{"compound": "AgMgGaTe3", "space_group": "Cm, No. 8", "method": "the study of doping limits (r2SCAN+rVV10, against HSE06's band edges)", "n-type doping limit (E_CBM − EF) [eV]": 0.326, "p-type dopability limit above the valence band edge [eV]": 0.02}
{"compound": "Pd3Cu3Ga2", "space_group": "P-4m2, No. 115", "method": "r2SCAN meta-GGA", "shear modulus G [GPa]": 51, "elastic modulus (E) [GPa]": 138}
{"compound": "GaSiSe3", "space_group": "P-31m, No. 162", "method": "G0W0 with spin-orbit coupling", "theoretical energy band gap [eV]": 1.76}
{"compound": "ScPtGe(101) slab", "space_group": "Pnma, No. 62", "method": "RPBE", "DFT-RPBE CO adsorption energy [eV]": -0.92, "fluorine adsorption energy calculated with the RPBE functional [eV]": -1.92, "relative adsorption energy ΔΔE_ads(CO − F) at the RPBE level [eV]": 1.00}
{"compound": "ordered Cd0.2Zn0.8Te0.8Se0.2", "space_group": "Imm2, No. 44", "system": "Hf-on-Cd substitution", "method": "r2SCAN+rVV10, against HSE06's band edges", "donor ionization energy [eV]": 0.34, "ionisation energy of the defect's deepest level with respect to the closer band edge [eV]": 1.00}
{"compound": "La2Pd4Ga3(111) slab", "space_group": "Cmce, No. 64", "method": "r2SCAN meta-GGA", "surface energy per unit area [J/m^2]": 1.11}
{"compound": "pyrochlore Cd2Ta2O7", "method": "r2SCAN+rVV10", "atomic volume [Å3/atom]": 12.6, "measured": "volume = 12.71 Å³/atom (diffraction)"}
{"compound": "RaSi4O9", "space_group": "P321, No. 150", "method": "r2SCAN meta-GGA", "theoretical energy band gap [eV]": 5.18}
{"compound": "La2CoO4", "space_group": "P42/ncm, No. 138", "method": "r2SCAN+U", "B0 [GPa]": 131}
{"compound": "GeSiSe3", "space_group": "P21/c, No. 14", "method": "optB86b-vdW", "formation energy per atom [eV/atom]": -0.31}
{"compound": "two-layer pseudowollastonite (CaSiO3)", "system": "(100) face, against: GaN", "method": "r2SCAN meta-GGA", "semi-local DFT ionization potential (IP) [eV]": 6.30, "E_vac − E_CBM (semilocal DFT) [eV]": 0.85}
{"compound": "NiBi3(310) slab", "space_group": "Im-3, No. 204", "system": "spin polarisation off", "method": "r2SCAN+rVV10", "surface energy per unit area [J/m^2]": 0.73}
{"compound": "sigma-phase Ta11Al4", "system": "slab: large", "method": "r2SCAN meta-GGA", "meta-GGA (r2SCAN) adsorption energy for *F [eV]": -2.292}
{"compound": "luzonite (Cu3AsS4)", "method": "the study of doping limits (r2SCAN, against HSE06's band edges)", "n-type doping limit (E_CBM − EF) [eV]": 0.139, "p-type dopability limit above the valence band edge [eV]": -1.17}
{"compound": "ScAl(BO3)2", "space_group": "R-3, No. 148", "method": "r2SCAN meta-GGA", "atomic volume [Å3/atom]": 8.9}
{"compound": "Y2C electride", "space_group": "R-3m, No. 166", "method": "r2SCAN+rVV10", "monolayer ionization potential [eV]": 3.67, "ΔE_vac across an isolated layer [eV]": 0.00, "theoretical bulk-to-monolayer band-gap widening [eV]": 0.00, "total magnetic moment per area of an isolated single layer [μB per nm²]": 17.7, "exfoliation energy [meV/Å²]": 120.1}
{"compound": "CaAl12", "space_group": "I4/mmm, No. 139", "method": "r2SCAN meta-GGA", "formation energy per atom [eV/atom]": -0.04}
{"compound": "MgInCrSe4", "space_group": "Imma, No. 74", "system": "neutral vacant In site, In-rich limit", "method": "r2SCAN meta-GGA", "defect formation energy [eV]": 4.43}
{"compound": "CoSi4(314) slab", "space_group": "I4/mmm, No. 139", "system": "spin polarisation off", "method": "DFT (PBEsol)", "surface energy per unit area [J/m^2]": 1.45}
{"compound": "LuBi3O6", "space_group": "R-3", "method": "derived from HSE06, and from the study of self-trapping (r2SCAN, with the carrier's self-interaction removed), with any spin-orbit correction", "theoretical conduction band minimum relative to the small hole polaron level, with any spin-orbit correction to Eg [eV]": 1.97}
{"compound": "Sc2TaCo5B2", "space_group": "P4/mbm, No. 127", "method": "r2SCAN meta-GGA", "mass density [g/cm^3]": 8.31, "formation energy ΔEcp relative to the most competing phases [meV/atom]": 27, "atomization energy per atom [eV/atom]": 5.63, "DOS at EF [per eV per atom]": 0.30}
{"compound": "perovskite SrIrO3(001) slab", "method": "r2SCAN meta-GGA", "vacuum work function [eV]": 3.36, "measured": "SrIrO3 (orthorhombic perovskite, Pnma): work function = 5.3 eV (film, XPS secondary electron cut-off)"}
{"compound": "Nb5Ge4(101) slab", "space_group": "Pnma, No. 62", "method": "r2SCAN meta-GGA", "surface energy per unit area [J/m^2]": 1.52}
{"compound": "In4Sn3O12", "space_group": "P-1, No. 2", "system": "P at an interstitial site", "method": "the study of a defect (r2SCAN, against HSE06's band edges)", "defect formation energy for a midgap Fermi level, minimized over the allowed atomic chemical potentials [eV]": -3.11, "energy to form the interstitial from its elemental reservoir at a mid-gap Fermi level [eV]": -5.03}